| Crystal | Symmetry | System | Theory | Remark | Result | experimental value |
|---|---|---|---|---|---|---|
| monoclinic Sc3CuPt | P2/c | 2 + 2 superlattice | DFT (PBEsol) | - | average DOS within approximately ±0.4 eV of the Fermi level 0.954 states/eV per atom | - |
| tetragonal TaVIr2 | P4/mmm | 1 + 1 superlattice | TPSS | - | atomic volume 14.8 Å^3/atom | - |
| Fe2Co4AlGa | P4/nmm | 2 + 2 superlattice | r2SCAN meta-GGA | - | ΔEf -0.35 eV atom⁻¹ | - |
| tetragonal BaPbTi2O6 | P4mm | 2 + 2 superlattice | DFT (PBEsol) | - | median optical excitation energy 5.758 eV | - |
| orthorhombic Zr2Co2Ni | Immm | - | r²SCAN+rVV10 | doubtful: it includes the strain energy of another functional's geometry | ΔEf -0.22 eV atom⁻¹ | - |
| monoclinic ordered Ba0.5Sr0.5Pb2 | P2_1/m | 2 + 2 superlattice | PET-OMAD-S (machine-learned potential) | doubtful: it relaxed to a cell whose proportions differ from the given one's by over 8% | atomic volume 35.2 Å^3/atom | - |
| ZrCuGeP | P4/nmm | - | PET-OMAD-S (machine-learned potential) | - | Voigt–Reuss–Hill shear modulus 79.91 GPa; modulus of elasticity (Hill average) 199.5 GPa; second-order elastic constant C11 238.4 GPa; second-order elastic constant C12 98.99 GPa; second-order elastic constant C13 80.17 GPa; second-order elastic constant C33 200.8 GPa | - |
| rhombohedral CsRhS2 | R-3m | - | HSE06 hybrid DFT | - | hole eff. mass (directional harmonic avg.) 0.946 m0 | - |
| tetragonal Mo2B | I4/mcm | - | MACE-MPA-0 (machine-learned potential) | - | atomic volume 12.0 Å^3/atom | volume = 12.15 Å³/atom (diffraction) |
| Mg3ZnSe2S2 | Cmm2 | 1 + 1 superlattice | HSE03 | - | calculated band gap 3.24 eV | - |
| TiTaWCo | F-43m | - | r2SCAN meta-GGA | - | calculated band gap 0.00 eV | - |
| monoclinic Cs2NiRhS4 | P2/m | 1 + 1 superlattice | HSE06 hybrid DFT | - | atomic volume 22.3 Å^3/atom | - |
| tetragonal Ca2CuZn4Ge3 | P-4m2 | - | HSE06 hybrid DFT | - | average DOS within approximately ±0.4 eV of the Fermi level 0.215 states/eV per atom | - |
| Cu6TiIn | Pmm2 | 1 + 1 superlattice | TM | - | average DOS within approximately ±0.4 eV of the Fermi level 0.506 states/eV per atom | - |
| orthorhombic GdYRu2Pd2 | Pmma | 2 + 2 superlattice | DFT (PBEsol) | - | ΔEf -0.49 eV atom⁻¹ | - |
| Ag4Au2InSn | P3m1 | 1 + 1 superlattice | DFT (PBEsol) | - | average DOS within approximately ±0.4 eV of the Fermi level 0.287 states/eV per atom | - |